{"compound": "titanium molybdenum silicide TiMoSi2", "space_group": "Pmn2_1", "system": "(100) facet, 7.9 Å film", "method": "PBEsol", "calculated band gap [eV]": 0.00}
{"compound": "rock-salt PbTe", "space_group": "Fm-3m", "system": "(001) surface, 9.7 Å film", "method": "HSEsol", "calculated band gap [eV]": 1.17, "experiment": "bulk PbTe (Fm-3m): band gap = 0.31 eV (direct)"}
{"compound": "GaAlO3", "space_group": "Cc", "system": "(010) surface, 11.2 Å film", "method": "HSE06@PBE", "calculated band gap [eV]": 4.89, "experiment": "GaAlO3 (alloy, R-3c): band gap = 6.45 eV (film, XPS energy-loss onset)"}
{"compound": "TiSiCO6", "space_group": "P2", "method": "B3LYP", "calculated band gap [eV]": 5.67}
{"compound": "GaP (gallium(III) phosphide)", "system": "(110) facet, 15.4 Å film", "method": "r2SCAN", "calculated band gap [eV]": 1.37, "experiment": "bulk GaP (zincblende, F-43m): band gap = 2.25 eV (300 K)"}
{"compound": "WMo", "system": "(010) film, about 9 Å thick ({110} on the underlying cubic axes), with Nb for the outermost Mo", "method": "PBEsol", "calculated band gap [eV]": 0.00}
{"compound": "CoPtGeSi", "space_group": "P2_1", "system": "(001) facet, 11.0 Å film", "method": "PBE", "calculated band gap [eV]": 0.00}
{"compound": "β-cristobalite silicon dioxide", "space_group": "I-42d", "system": "(110) facet, 5.3 Å film", "method": "PBEsol", "calculated band gap [eV]": 4.15, "experiment": "bulk SiO2 (quartz, P3121): band gap = 9.0 eV (approximate)"}
{"compound": "MgHg2S2Se", "space_group": "P3m1", "method": "HSE06@PBE", "calculated band gap [eV]": 0.97}
{"compound": "SnTiO4", "space_group": "I41md", "method": "rVV10", "calculated band gap [eV]": 1.64}
{"compound": "In3PAs2", "space_group": "Imm2", "system": "(010) facet, 19.0 Å film", "method": "PBEsol", "calculated band gap [eV]": 0.59, "experiment": "bulk In3PAs2 (alloy, F-43m): band gap = 0.7 eV (0 K, transmission edge and photoluminescence)"}
{"compound": "rock-salt AgCl", "space_group": "Fm-3m", "system": "(001) surface, 8.4 Å film", "method": "PBE", "calculated band gap [eV]": 1.16, "experiment": "bulk AgCl (Fm-3m): band gap = 3.2 eV (298 K)"}
{"compound": "Bi2Te2S", "space_group": "R-3m", "system": "2D sheet, 1 layer", "method": "HSE06@PBE", "calculated band gap [eV]": 1.53, "experiment": "bulk Bi2Te2S (R-3m): band gap = 0.22 eV (polycrystal, from the Seebeck coefficient against temperature)"}
{"compound": "A-type yttrium(III) oxide", "space_group": "P-3m1", "system": "(11-20) facet, 3.7 Å film", "method": "HSE06@PBE", "calculated band gap [eV]": 4.24, "experiment": "bulk Y2O3 (cubic, Ia-3): band gap = 5.6 eV"}
{"compound": "Sb2Te3 (antimony tritelluride)", "space_group": "R-3m", "system": "2D sheet, 2 layers", "method": "HSE06+D3(BJ)", "calculated band gap [eV]": 0.59, "experiment": "bulk Sb2Te3 (R-3m): band gap = 0.28 eV"}
{"compound": "zirconium vanadium selenide Zr2VSe6", "system": "2D sheet", "method": "LDA", "calculated band gap [eV]": 0.00}
{"compound": "ordered AuBr0.5Cl0.5", "space_group": "I-4m2", "method": "HSE06", "calculated band gap [eV]": 2.42}
{"compound": "rock-salt rubidium chloride", "space_group": "Fm-3m", "method": "PBE", "calculated band gap [eV]": 5.06, "experiment": "band gap = 8.5 eV"}
{"compound": "rock-salt lithium chloride", "space_group": "Fm-3m", "system": "(110) facet, 5.4 Å film", "method": "PBEsol", "calculated band gap [eV]": 4.65, "experiment": "bulk LiCl (rock salt, Fm-3m): band gap = 9.4 eV (mostly low-temperature values)"}
{"compound": "niobium molybdenum selenide NbMoSe4", "space_group": "Cm", "system": "2D sheet, 2 layers", "method": "PBE+D3(BJ)", "calculated band gap [eV]": 0.00}
{"compound": "ZrB2 (zirconium diboride)", "system": "film with its surfaces parallel to the (11-20) planes, about 8 Å thick, with Hf for the outermost Zr", "method": "WC", "calculated band gap [eV]": 0.00}
{"compound": "Pb2SO", "space_group": "Pmc2_1", "method": "r2SCAN", "calculated band gap [eV]": 1.09}
{"compound": "Si3Ge2Sn", "space_group": "P3m1", "system": "(11-20) facet, 4.0 Å film, hydrogen-capped", "method": "PBEsol", "calculated band gap [eV]": 1.93}
{"compound": "manganese cobalt silicide MnCoSi", "space_group": "Pnma", "system": "(001) facet, 13.6 Å film", "method": "PBE", "calculated band gap [eV]": 0.00}